Calculated properties

Compound; Symmetry; System; experimental value; Functional; Remark; Result
SrSiO3; Pm-3m; at 15 GPa; SrSiO3 (Pm-3m) at ambient pressure: bulk modulus = 211 GPa (diamond-anvil cell P-V data); AFQMC; -; bulk modulus B0 295 GPa
monoclinic TlOsOCl₄; #12; -; -; rVV10; -; average volume per atom 22.3 Å³/atom
CuF3; C2/m; -; -; rVV10; -; maximum atom-resolved spin moment 1.098 μB
Sc2MoN4; Fddd; -; -; MACE-MPA-0+D3(BJ) (machine-learned potential); -; "Hill-averaged shear modulus GH 42.00 GPa; E_VRH 114.7 GPa; highest Gamma-point phonon wavenumber of the calculated cell 828.1 cm⁻¹; Poisson's ratio (Voigt–Reuss–Hill average) 0.365; aggregate compressional wave velocity VP 6.631 km s⁻¹; vt (polycrystal) 3.057 km s⁻¹"
tetragonal Mg₂LiNTe; #123; -; -; GGA-PBEsol; -; heat of formation -0.82 eV per atom
triclinic Hg₂CdMg₃Se₂Te₄; #1; -; -; GGA-PBEsol; doubtful: it relaxed to a cell whose proportions differ from the given one's by over 8%; heat of formation -0.60 eV per atom
CdSnAsSb; Cc; -; -; SevenNet-0 (machine-learned potential); without LO-TO splitting; ω_max(Γ) 191 cm⁻¹
Mn2Fe2HfZrSi4; C222; +1.8% shear strain between [010] and [001]; -; SevenNet-0 (machine-learned potential); doubtful: it relaxed to a cell whose proportions differ from the given one's by over 8%; "strain energy 0.842 meV per atom; shear stress 1.071 GPa"